First-principles data

* MnCoGe in Pnma: DFT (r2SCAN) lattice parameter a 5.906 Å, cell parameter along the b axis 3.824 Å, cell length c 6.893 Å, theoretical density 7.957 g cm⁻³, ⟨dNN⟩ 2.402 Å, separation of the closest pair of atoms 2.302 Å [experiment: a = 5.919, b = 3.813, c = 7.062 Å (1.2 K, neutron powder diffraction, on the paper's own axes)]
* B-O5Ta2, Cd replacing Ta (Cd_Ta), 1 out of 8: hybrid DFT (HSE06) lattice parameter a 12.95 Å, cell parameter along the b axis 4.946 Å, cell length c 5.590 Å, mean dopant–neighbour distance over the 6 closest atoms 2.263 Å, volume change per atom 3.365 %
* monoclinic AlAs3Ga2 in Cc, #9, C replacing As (C_As) (site 3 of 3), 1 out of 24: DFT (r2SCAN) lattice parameter a 11.84 Å, cell parameter along the b axis 6.884 Å, cell length c 7.642 Å, mean dopant–neighbour distance over the 4 closest atoms 2.030 Å, volume change per atom -2.565 %
* KCd2F5 in Immm, O substituting for F (3-fold site), 1 in 20: DFT (r2SCAN) lattice parameter a 3.484 Å, cell parameter along the b axis 5.700 Å, cell length c 11.83 Å, mean dopant–neighbour distance over the 3 closest atoms 2.258 Å, volume change per atom 0.614 %
* InGa2P3 in Pmn21, C substituting for P (next to 1 Ga and 3 In), 1 in 12: DFT (r2SCAN) lattice parameter a 3.908 Å, cell parameter along the b axis 11.78 Å, cell length c 5.517 Å, mean dopant–neighbour distance over the 4 closest atoms 2.145 Å, volume change per atom -3.662 %
* tetragonal Ga3YZn in I4mm, #107: DFT (r2SCAN) lattice parameter a 4.192 Å, cell length c 10.51 Å, theoretical density 6.538 g cm⁻³, ⟨dNN⟩ 2.585 Å, separation of the closest pair of atoms 2.363 Å
* tetragonal AuPdPtTi in I-4m2, #119: DFT (r2SCAN) lattice parameter a 3.976 Å, cell length c 7.838 Å, theoretical density 14.64 g cm⁻³, ⟨dNN⟩ 2.792 Å, separation of the closest pair of atoms 2.792 Å
* orthorhombic CuTi2V2 in Fmmm, #69: DFT (r2SCAN) lattice parameter a 4.304 Å, cell parameter along the b axis 4.308 Å, cell length c 15.47 Å, theoretical density 6.045 g cm⁻³, ⟨dNN⟩ 2.623 Å, average distance d_avg from Cu to the 8 nearest atoms 2.680 Å
* triclinic Al3AsNP in P1, #1, O replacing N (O_N) (site 2 of 2), 1 out of 4: DFT (r2SCAN) lattice parameter a 3.872 Å, cell parameter along the b axis 5.952 Å, cell length c 9.540 Å, mean dopant–neighbour distance over the 4 closest atoms 2.190 Å, volume change per atom 4.388 %
* α-OsP4 in P2_1/c, #14: DFT (r2SCAN) lattice parameter a 4.708 Å, cell parameter along the b axis 4.694 Å, cell length c 7.123 Å
* tetragonal Ca2In2NSr2 in I4_1/amd, #141: DFT (r2SCAN) lattice parameter a 5.193 Å, cell length c 28.57 Å, theoretical density 4.301 g cm⁻³, ⟨dNN⟩ 2.664 Å, separation of the closest pair of atoms 2.345 Å
* tetragonal Fe15GaGe4 in P4/mmm, #123, Si replacing Ge (Si_Ge) (site 2 of 2), 12.5% Si doping: DFT (r2SCAN) lattice parameter a 3.650 Å, cell length c 18.26 Å, mean dopant–neighbour distance over the 12 closest atoms 2.563 Å, volume change per atom -0.595 %
* NiCuIn3 in P3m1, Ge substituting for In (next to 3 Cu, 6 In and 2 Ni), 1 in 18: DFT (r2SCAN) lattice parameter a 4.465 Å, cell length c 5.247 Å, mean dopant–neighbour distance over the 11 closest atoms 2.892 Å, volume change per atom -0.706 %
* orthorhombic Ge6Mo2Ti in C222, #21, Si replacing Ge (Si_Ge) (next to 5 Ge, 2 Mo and 3 Ti), 1 out of 24: DFT (r2SCAN) lattice parameter a 4.888 Å, cell parameter along the b axis 8.415 Å, cell length c 6.648 Å, mean dopant–neighbour distance over the 10 closest atoms 2.709 Å, volume change per atom -0.472 %
* tetragonal IrNiO6Sr2 in I4/m, #87: DFT (r2SCAN) lattice parameter a 5.514 Å, cell length c 7.937 Å, theoretical density 7.185 g cm⁻³, ⟨dNN⟩ 2.071 Å, separation of the closest pair of atoms 1.929 Å
* monoclinic Sb8Te3 in C2/m, #12: r2SCAN+D3(BJ) lattice parameter a 7.454 Å, cell parameter along the b axis 4.311 Å, cell length c 21.65 Å